DFT results

Within PBEsol, cubic AgCaInY [F4̄3m] is found to have an atomic volume of 24.9 Å3/atom.
rhombohedral Sb₂SnTe₄ [R3̄m] was studied in rVV10, where its atomic volume equals 34.0 Å3/atom. Experimentally, it has a volume of 31.94 Å³/atom (diffraction).
Within LDA, Ag2CdTiS2Se2 [Fmm2] is found to have an atomic volume of 23.4 Å3/atom.
Within r2SCAN+rVV10, tetragonal BiNbO₄ [I4₁/a] is found to have an atomic volume of 13.2 Å3/atom. Experiment gives BiNbO4 (P-1) a volume of 13.55 Å³/atom (diffraction).